Simulation summary

HSE06 gives ordered PbS₀.₅Se₀.₂₅Te₀.₂₅ (space group I4̄m2) (pressurized to 1 GPa) an atomic volume of 29 Å3/atom. DSH predicts that SrI₂ (space group R3̄m) has a computed Eg (direct) of 6.079 eV. HSE06 predicts that Pb7SnTe8 (space group Fm-3m) has a computed Eg (direct) of 0.773 eV. PBEsol gives SrZnSn (space group P6₃/mmc) a stiffness matrix element C33 of 44.43 GPa, a stiffness matrix element C44 of 31.27 GPa, an intraband plasma frequency ωp (isotropic average) of 1.663 eV, an ωp (basal plane) of 1.934 eV, an ωp ∥ c of 0.901 eV and a directionally averaged resistivity–mean free path product of 90.84 10⁻¹⁶ Ω m². r2SCAN gives CaNi₂P₄ (space group I4/mmm) an atomic volume of 16 Å3/atom. r2SCAN predicts that Rb2AsOF5 (space group I4mm) (-1% biaxial strain in the (110) plane) has an atomic volume of 17 Å3/atom. HSE06 gives SrLaAg₂Sn₂ (space group P3̄m1) (in the unit cell of SrLaAg₂Ge₂) (remark: doubtful: it relaxed to a cell whose proportions differ from the given one's by over 8%) a density of electronic states g(E) within roughly 0.2 eV on either side of the Fermi level of 0.465 states/eV per atom. Experimentally, NiTe2 (P-3m1) has a volume of 22.94 Å³/atom (diffraction). r2SCAN gives NiTe₂ (space group Pnnm) an atomic volume of 23 Å3/atom.